{"compound": "Si1 V2", "space_group": "I4/mcm", "method": "r²SCAN+SOC", "theoretical electronic band gap [eV]": 0.00}
{"compound": "CdHg2ZnTe4", "space_group": "I-4", "method": "r²SCAN+D3(BJ)-ATM", "theoretical electronic band gap [eV]": 0.46}
{"compound": "Al1 Cu2 S3 Sc1 Se1", "space_group": "P1", "method": "DFT-HSE06", "theoretical electronic band gap [eV]": 2.72}
{"compound": "Au8 F6 Se1", "space_group": "R-3", "method": "DFT (LDA)", "theoretical electronic band gap [eV]": 0.00}
{"compound": "GaSb", "space_group": "R-3m", "system": "-2% uniaxial strain along [0001]", "method": "DFT-HSE06", "theoretical electronic band gap [eV]": 0.57, "lab value": "unstrained GaSb (zincblende, F-43m): band gap = 0.81 eV (4 K)"}
{"compound": "Au2 Cu1 V1", "space_group": "I-4m2", "method": "DFT-HSE06", "remark": "not the ground state; doubtful: the cell isn't fully relaxed", "theoretical electronic band gap [eV]": 0.00}
{"compound": "Au5 Cu3", "space_group": "P4/mmm", "method": "DFT (LDA)", "theoretical electronic band gap [eV]": 0.00}
{"compound": "Rh2Sb", "space_group": "P63/mmc", "method": "DFT-r2SCAN", "theoretical electronic band gap [eV]": 0.00}
{"compound": "SnSi4", "space_group": "C2/m", "method": "GLLB-SC", "theoretical electronic band gap [eV]": 0.44}
{"compound": "In1 N6 Y5", "space_group": "P2/m", "method": "B3LYP", "theoretical electronic band gap [eV]": 2.14}
{"compound": "α-SnS", "space_group": "Pnma", "system": "-3% biaxial strain in the (001) plane", "method": "DFT-HSE06", "theoretical electronic band gap [eV]": 1.21, "lab value": "unstrained SnS (herzenbergite, Pnma): band gap = 1.1 eV (indirect)"}
{"compound": "Ge2 Hf1 Nb2 Y1", "space_group": "P4mm", "method": "DFT-r2SCAN", "theoretical electronic band gap [eV]": 0.00}